DFT results

ReCoB2 (space group Amm2, orthorhombic); r2SCAN; DOS within ~0.2 eV of E_F: 0.522 states/eV per atom; mean carrier speed at the Fermi energy: 2.986 10⁵ m/s
ZrCu2In (space group Pmmm); HISS; theoretical E_gap: 0.00 eV
LiSrBi (space group P4/nmm); HSE06; theoretical E_g^dir: 1.219 eV
CuHfP2 (space group P4/nmm, tetragonal); PBEsol; heat of formation: -0.78 eV atom⁻¹
NbNi2Cu (space group P4/mmm, tetragonal); MGGAC; DOS within ~0.2 eV of E_F: 1.018 states/eV per atom; mean carrier speed at the Fermi energy: 2.811 10⁵ m/s
zinc-blende beryllium telluride, [110]–[001] shear strain: +6.75%; PBEsol (remark: without LO-TO splitting); highest optical phonon frequency at Γ: 488 cm-1 [experiment: BeTe (F-43m): highest zone-centre phonon 461 cm⁻¹ (film, Raman scattering)]
SrCuSi (space group P-6m2, hexagonal); PBEsol; ρ_0λ within the basal plane: 10.22 10⁻¹⁶ Ω m²; out-of-plane (c-axis) ρλ product: 55.92 10⁻¹⁶ Ω m²
NaBiSSe (space group R3m); r2SCAN (remark: doubtful); orientationally averaged effective hole mass (harmonic average): 0.791 mₑ